1. ordered Hg0.5Cd0.5AsP (Pc, no. 7): HSE06 computed energy band gap 1.6 eV
2. AgBi(CO3)2 (R3m): rev-vdW-DF2 computed energy band gap 2.0 eV
3. ScSbO4 (Cmmm, no. 65): DD-r2SCANH with spin-orbit coupling computed energy band gap 4.5 eV
4. BeTa2SiO8 (I-4m2, no. 119): HSE06 computed energy band gap 4.8 eV
5. Be2AlVO6 (P-1, no. 2): GW (G₀W₀@r2SCAN) computed energy band gap 3.5 eV
6. ordered Cs14Hg0.5Zn3.5P7 (R3, no. 146): HSE06 computed energy band gap 1.5 eV
7. Cd2GaAsS2 (Pmn21, no. 31): r2SCAN+rVV10 computed energy band gap 0.8 eV
8. LuAgMgTe3 (R3m, no. 160): HSE06 computed energy band gap 1.6 eV
9. Ba2Al6SnTe12 (C2, no. 5): HSE06 computed energy band gap 2.4 eV
10. cerium(IV) germanate (I41/a, no. 88): HSE06 computed energy band gap 3.4 eV
11. hexagonal tantalum diboride: r2SCAN computed energy band gap 0.0 eV; vs experimental value: band gap 0 eV (metallic, no gap)
12. Ba2HgS3 (Pnma, no. 62): HSE06 computed energy band gap 2.3 eV
13. Mg2Mn(CN2)3 (P-3m1, no. 164): r2SCAN computed energy band gap 2.7 eV
14. TiSiSe (P4/nmm, no. 129): r2SCAN computed energy band gap 0.0 eV
15. ordered Mg0.5Cd2.5As2 (Pbca, no. 61): r2SCAN+rVV10 computed energy band gap 0.3 eV
16. RhIrSe3 (R-3, no. 148): evGW0 computed energy band gap 0.8 eV
17. ordered Ga0.5Al0.5Sb0.8As0.2 (P2, no. 3): r2SCANh computed energy band gap 1.6 eV
18. Ba6Cu3Sn3SbSe16 (R3c): HSE06 computed energy band gap 1.6 eV
19. CaZn2Ti2Ta2O12 (P-1): HSE06 computed energy band gap 4.9 eV
20. ordered Ga0.875Al0.125Sb0.5As0.5 (Pm, no. 6): HSE06 computed energy band gap 0.9 eV
21. Hg2GeTe4 (I-4, no. 82): G0W0 with spin-orbit coupling computed energy band gap 0.6 eV; vs experimental value: band gap 0.4 eV (polycrystal, Goldsmid-Sharp estimate from the measured Seebeck maximum)
22. chalcopyrite magnesium silicon diphosphide: HSE06 computed energy band gap 2.0 eV; vs experimental value: band gap 2.34 eV (chalcopyrite, UV-vis-NIR transmittance)
23. ordered MgSnAs0.5P1.5 (C2, no. 5): r2SCAN+rVV10 computed energy band gap 1.6 eV
24. PdPo7O16 (P-1): HSE06 computed energy band gap 1.6 eV